DFT results

At the DFT (r2SCAN) level, PaRu₂In (Fm3̄m) (+1.6% biaxial strain in the (001) plane) shows a strain energy of 6.929 meV atom⁻¹ and an average of the two in-plane principal stresses (tension taken as positive) of 3.879 GPa.
According to r2SCAN+D3(BJ), ZrTiTe₄ (P2/m) (+2.4% biaxial strain in the (100) plane) has a first-shell Zr bond distance (max.) of 2.900 Å and an ε⊥ (normal to the (100) plane) of -1.353 %.
According to vdW-DF-cx, NbPtSe₂Te₂ (P3̄m1) (remark: doubtful: it includes the strain energy of another functional's geometry) has an E_form of -0.39 eV per atom.
At the r2SCAN+D3(BJ) level, lanthanum(III) bromide (LaBr₃) (R3̄) (on the lattice of YBr3) shows an average electron effective mass of 1.88 mₑ.
At the MACE-MPA-0 (machine-learned potential) level, IrNi₃Cu₃ (I4mm) shows a single-crystal elastic constant C44 of 106.2 GPa, a νH of 0.337, a speed of sound (longitudinal, polycrystalline) of 5.021 km/s, a vt (polycrystal) of 2.489 km/s and a Debye temperature from elastic constants of 363.5 K.
At the DFT-PBEsol level, Ga₃AlBP₅ (R3m) shows a single-crystal elastic constant C33 of 210.1 GPa, a single-crystal elastic constant C44 of 50.35 GPa, a νH of 0.252, an estimated Vickers hardness (empirical correlation) of 8.392 GPa, a speed of sound (longitudinal, polycrystalline) of 6.807 km/s and a vt (polycrystal) of 3.922 km/s.
Experimentally, NiCO3 (R-3c) has an ordered moment of 1.9 μB (for Ni, at 4.5 K, by neutron diffraction, on a powder). At the LDA+U level, gaspéite (nickel(II) carbonate) (+2% uniaxial strain along [1-100]) (remark: not the ground state) shows a hole effective mass (harmonic mean over directions) of 1.531 mₑ and a highest spin magnetic moment among all atomic sites of 1.732 μ_B.
At the B3PW91 level, LiBa₄Bi₃O₁₂ (Im3̄m) (+2% uniaxial strain along [111], other dimensions held) shows a calculated band gap of 2.28 eV.
At the DFT (r2SCAN) level, ZrSSe (P6₃mc) shows a hole effective mass (harmonic mean over directions) of 0.361 mₑ.
At the MACE-MPA-0 (machine-learned potential) level, Hf₅Fe (C2/m) shows a volume per atom of 19.9 Å3/atom.
According to DFT-PBEsol, Ti₃C (Pnma) has an E_form of -0.44 eV per atom.
At the DFT-PBEsol level, In₂B₄AsPSb₄ (Cm) shows an E_form of 0.25 eV per atom.
According to evGW0@r2SCAN, SrAu₂GeO₄ (I222) has a calculated band gap of 1.59 eV.
At the MACE-MPA-0 (machine-learned potential) level, Sr3In2O6 (I4/mmm) (+1.5% biaxial strain in the (001) plane, other dimensions held) shows a strain energy of 5.326 meV atom⁻¹ and an average of the two in-plane principal stresses (tension taken as positive) of 3.345 GPa.
According to DFT-PBEsol, NaMg₃CdP₃ (Pmm2) has a hole effective mass (harmonic mean over directions) of 0.411 mₑ.
At the WC level, NbFeAs (P6̄2m) (remark: not the ground state; doubtful: it includes the strain energy of another functional's geometry) shows an E_form of -0.48 eV per atom.